DFT results

compound & space group & case & functional & remark & result & experimental value \\
\hline
BaSrTi₂O₆ (BST50) & R3m, No. 160 & - & GGA-PBE & - & enthalpy of formation -3.1 eV atom⁻¹ & - \\
YSc₂In₃N₆ & C2/m, No. 12 & uniaxially strained by +1.6% along [010] & GGA-PBEsol & - & maximum distance from Y to its first-shell neighbors 2.397 Å; avg. transverse strain εT -0.411 % & - \\
CdBr₂ (cadmium bromide) & - & sheet & PBE+D3(BJ) & - & IP 7.3 eV & - \\
Sc₂InAlN₄ & P3m1, No. 156 & - & GGA-PBEsol & - & electron band mass 0.25 m_e & - \\
3C-gallium phosphide & - & +2% biaxial (110) strain at constant perpendicular cell length & LDA & - & theoretical smallest direct gap 1.322 eV & unstrained GaP (F-43m): smallest direct gap 2.74 eV (gap at the Γ point) \\
Sn₂CO₂ & I4̄m2, No. 119 & at a pressure of 6 GPa & GGA-PBEsol & - & relative change in volume ΔV/V0 -5.371 % & - \\
Cr₄AlS₈ & F4̄3m, No. 216 & - & BLYP & - & electronic density of states near the Fermi level (within about 0.4 eV) 0.467 states/eV per atom; DOS spin polarization near EF -31.40 %; maximum atom-resolved spin moment 0.239 Bohr magnetons & - \\
MgCdZn3S5 & R3m & - & PW91 & - & enthalpy of formation -0.9 eV atom⁻¹ & - \\
Ge₂SbScTe₅ & P3m1, No. 156 & uniaxially strained by -1% along [11̄00] & rev-vdW-DF2 & doubtful & electron band mass 0.19 m_e & - \\
ScTaN₂ & P6₃/mmc, No. 194 & - & revTPSS & - & electronic density of states near the Fermi level (within about 0.2 eV) 0.015 states/eV per atom & - \\
Zn₃SeTe₂ & P3m1, No. 156 & - & GGA-PBE & - & bulk modulus B 47 GPa & - \\
InAlN₂ & P3m1, No. 156 & +2.25% strain along [11̄00], no Poisson relaxation & GLLB-SC & - & theoretical smallest direct gap 1.973 eV & Al0.5In0.5N (alloy, wurtzite, P63mc): optical gap 2.56 eV (film, sputtered on sapphire, degenerate n-type 10^20-10^21 cm-3, Burstein-Moss shifted) \\
α-quartz silica & P3₂21, No. 154 & - & LAK & - & enthalpy of formation -3.1 eV atom⁻¹ & formation enthalpy -910.86 kJ/mol (trigonal, 298 K) \\
Ba3MnSb3 & Cmce & - & GGA-PBE & - & mean atomic volume 39 Å³ per atom & - \\
BaMnSb₂ & I4/mmm, No. 139 & - & r²SCAN & - & maximum atom-resolved spin moment 4.191 Bohr magnetons & ordered moment 3.95 μB (for Mn, at 4 K, by neutron diffraction, on a single crystal) \\
CaAlGe & P-6m2 & - & MACE-MPA-0 (machine-learned potential) & without LO-TO splitting & ω_max(Γ) 344 cm-1 & - \\
ZnIn₂Te₄ (zinc indium telluride) & I4̄, No. 82 & -1.6% biaxial strain parallel to (001) & HSE06@PBE & - & theoretical smallest direct gap 1.421 eV & unstrained ZnIn2Te4 (I-4): smallest direct gap 1.87 eV (reflectivity) \\
FePd₃Ni₃Al & P4̄m2, No. 115 & - & EAM (force field) & without LO-TO splitting & ω_max(Γ) 293 cm-1 & - \\
MnFeNi₆ & P4/mmm, No. 123 & - & GGA-PBE & - & lattice parameter a 3.559 Å; length of lattice vector c 7.112 Å; D_calc 8.535 g/cm³; mean NN distance 2.500 Å & - \\
SiSSe & P3m1, No. 156 & - & r2SCAN+rVV10 & - & mh* (harmonic average over directions) 0.584 m_e & - \\
ZrS2 & Pa-3 & - & GFN1-xTB (tight binding) & - & mean atomic volume 21 Å³ per atom & - \\
InGaPAs & R3m & +3.6% biaxial strain in the (0001) plane & MACE-MPA-0 (machine-learned potential) & - & strain energy per atom 23.42 meV per atom; mean in-plane stress (negative in compression) 3.920 GPa & - \\
Mg₂SSe & P3m1, No. 156 & - & GGA-PBEsol & - & mean atomic volume 24 Å³ per atom & - \\
WTiSSe₃ & P3m1, No. 156 & -4.5% biaxial (0001) strain at constant perpendicular cell length & PBE+D3(BJ) & - & theoretical Eg 0.0 eV & - \\